Computed values

Q: What does SCAN give for V3CN2 (Ima2) (remark: doubtful: it includes the strain energy of another functional's geometry)?
A: The E_form is -0.86 eV atom⁻¹.

Task: estimate the PBEsol result for Ca2SSe (R-3m) (-0.75% equibiaxial strain in (0001)).
Answer: min. optical phonon freq. at Γ (imag. as negative) 151.0 cm⁻¹, relative permittivity εr (electronic contribution, averaged over directions) 5.576, mean κ_lat (T = 300 K) 10.56 W/(m·K), lattice thermal conductivity κ⊥ (normal to c) at 300 K 10.66 W/(m·K), lattice thermal conductivity κL along c at 300 K 10.36 W/(m·K) and average κL at 300 K (isotopically pure) 11.22 W/(m·K)

Task: estimate the r²SCAN result for Pb3Ge5 (Amm2).
Answer: ρ 6.927 g/cm^3, average nearest-neighbor distance 2.602 angstrom, length of lattice vector a 4.360 angstrom, unit cell dimension b 8.602 angstrom, lattice parameter c 12.59 angstrom and mean Pb-site bond distance (CN = 4) 2.777 angstrom

Task: estimate the PET-OMAD-S (machine-learned potential) result for ScW5 (Cmmm).
Answer: E_form 0.07 eV atom⁻¹

Task: estimate the HSE12s result for ZrPdGeSi (Pmn21).
Answer: calculated bandgap 0.00 eV

Experimentally, YTaO4 (P2/c) has a volume of 12.21 Å³/atom (diffraction).
Task: estimate the MS0 result for M-YTaO4.
Answer: mean atomic volume 12.4 Å³ per atom

Task: estimate the PBEsol result for Sr2AlVO6 (Fm-3m).
Answer: ε(0) 39.0

Q: What does r2SCAN+SOC give for TaNi (P4/nmm)?
A: The mean atomic volume is 14.2 Å³ per atom.

Q: What does HSE06 give for ZnCd2Se3 (P3m1) (under uniaxial strain of -3% in the [0001] direction)?
A: The length of lattice vector a is 4.272 angstrom, the lattice parameter c is 20.26 angstrom, the ρ is 5.469 g/cm^3, the average nearest-neighbor distance is 2.550 angstrom, the d_min(Cd–first shell) is 2.620 angstrom and the maximum first-shell bond length around cadmium is 2.631 angstrom.

Q: What does r²SCAN give for Na2In2Se3Te (C2)?
A: The min. optical phonon freq. at Γ (imag. as negative) is 46.66 cm⁻¹, the relative permittivity εr (electronic contribution, averaged over directions) is 5.078 and the n_avg (long-wavelength limit, mean over directions) is 2.253.

When SnO2 (P42/mnm) is measured, the band gap is 3.5 eV (rutile).
Task: estimate the QSGW result for rutile SnO2 (P42/mnm).
Answer: calculated bandgap 3.93 eV

Q: What does PBEsol give for RbLiZn3O4 (Cm)?
A: The reciprocal of the direction-averaged inverse hole effective mass is 1.044 m0, the Hill-averaged shear modulus GH is 41.15 GPa, the polycrystalline Young's modulus (Hill) is 107.1 GPa, the isotropic Poisson ratio (VRH) is 0.301 and the longitudinal sound velocity vl (polycrystalline) is 5.277 km s⁻¹.

Q: What does PBEsol give for Ge5SiN8 (R-3m) (remark: doubtful: two programs disagree under PBEsol)?
A: The E_form is -0.28 eV atom⁻¹.

Task: estimate the MGGAC result for SrInSiH (P3m1).
Answer: reciprocal of the direction-averaged inverse hole effective mass 0.197 m0

Q: What does MEAM (force field) give for L12 FePd3 (+4.5% equibiaxial strain in (110))?
A: The mean atomic volume is 15.0 Å³ per atom.

Q: What does PBEsol give for Sr2AuO2Cl (R-3m)?
A: The ε(0) is 8.6.

Task: estimate the PBEsol0 result for MgHg3SSe2Te (Cm) (-2.4% equibiaxial strain in (100)).
Answer: calculated bandgap 1.35 eV

Task: estimate the PET-MAD-S 1.6 (machine-learned potential) result for SrHgSn (P63mc) (+1% uniaxial strain along [0001]).
Answer: mean atomic volume 29.4 Å³ per atom

Q: What does HSE06 give for GeSi3 (P2/m) (-0.5% equibiaxial strain in (010))?
A: The calculated bandgap is 0.73 eV.

Task: estimate the PBEsol result for VSe2 (Pnma).
Answer: mean atomic volume 17.2 Å³ per atom

Task: estimate the optB88-vdW result for Ga2BiSbS4 (P2).
Answer: density of states within about 0.4 eV of the Fermi energy 0.127 states/eV per atom

Q: What does HSE12s give for Ca4Cu3AuGa2 (Cm)?
A: The calculated bandgap is 0.00 eV.

Q: What does r²SCAN give for Y3TaN4 (Cmmm)?
A: The E_form is -1.76 eV atom⁻¹.

Task: estimate the evGW0@r2SCAN result for Y5InN6 (P2/m).
Answer: calculated direct band gap 1.232 eV